Formula & Space group & Case & Theory & Result & experiment \\
\hline
SnCdZnO3 & P-3m1 & - & DFT-r2SCAN & volume 12.9 Å³ per atom & - \\
1T-TaSe2 & P-3m1 & +1.6% uniaxial strain along [11-20] & rev-vdW-DF2 & volume 22.0 Å³ per atom & unstrained TaSe2 (P63/mmc): volume 21.67 Å³/atom (diffraction) \\
Sr2SiO4 & Fddd, no. 70 & - & DFT-r2SCAN & mean electron mass 0.43 electron masses & - \\
InAlPAs & P-4m2, no. 115 & on the lattice of InAlPSb & DFT-HSE06 & computed smallest direct gap 1.107 eV & - \\